| Crystal | Symmetry | System | Functional | Remark | Result | expt. |
|---|---|---|---|---|---|---|
| wurtzite SiGe | P63mc | -1.2% uniaxial strain along [0001] | DFT (LDA) | - | energy relative to the unstrained structure 1.858 meV/atom; uniaxial stress (tension positive) -2.427 GPa | - |
| TaCe3O6Cl3 | P6_3/m | (0001)-plane biaxial strain: +1.6% | DFT-PBEsol | - | volume per atom 15.3 Å^3/atom | unstrained TaCe3O6Cl3 (P63/m): volume = 15.49 Å³/atom (diffraction) |
| Co3Ru3Nb2 | P-4m2 | - | RPBE | - | mean density of states in a window of roughly ±0.2 eV centred on EF 1.086 states/eV per atom | - |
| cubic PbCsF3 | - | -0.5% [001] uniaxial strain | DFT-PBE | - | calculated bandgap 2.69 eV | - |
| hexagonal ZnSe | - | ε_biax = +3% in the (0001) plane, all other strains zero | DFT-PBE | - | energy relative to the unstrained structure 15.46 meV/atom; ⟨σ∥⟩ (tension positive) 3.590 GPa | - |
| nitratine (NaNO3) | R-3c | - | DFT (LDA) | - | volume per atom 11.4 Å^3/atom | volume = 12.28 Å³/atom (diffraction) |
| MgNi2O3 | P-3m1 | - | DFT-PBEsol | doubtful: the gap is so narrow that the bands may be inverted | electron effective mass 1.06 m0 | - |
| Pb3Ge13 | P3m1 | - | r2SCAN+SOC | doubtful: it includes the strain energy of another functional's geometry | E_f 0.17 eV atom⁻¹ | - |
| NbBiLi2O6 | R-3 | under an applied pressure of 8 GPa | DFT-PBEsol | - | calculated bandgap 1.54 eV | - |
| VMoS4 | - | isolated sheet | WC | - | WF 5.92 eV | - |
| MoS2 | - | sheet, +1.6% uniaxial strain in its plane, at right angles to a shortest lattice vector | HSE06@PBE | - | calculated minimum direct band gap 2.304 eV | - |
| TiZr2HfO8 | C222 | - | PET-OMat-S (machine-learned potential) | without LO-TO splitting | highest optical phonon frequency at Γ 791 cm⁻¹ | - |
| ScNO4 | I4_1/amd | - | DFT (LDA) | - | volume per atom 9.1 Å^3/atom | - |
| ordered Si0.5Ge2.5N4 | Pm | - | DFT-PBE | - | electron effective mass 0.28 m0 | - |
| Ag2InSn | P3m1 | - | DFT-r2SCAN | doubtful: it includes the strain energy of another functional's geometry | E_f 0.13 eV atom⁻¹ | - |
| ZrGeS3Se | P3m1 | - | DFT-r2SCAN | - | mean density of states in a window of roughly ±0.2 eV centred on EF 0.069 states/eV per atom | - |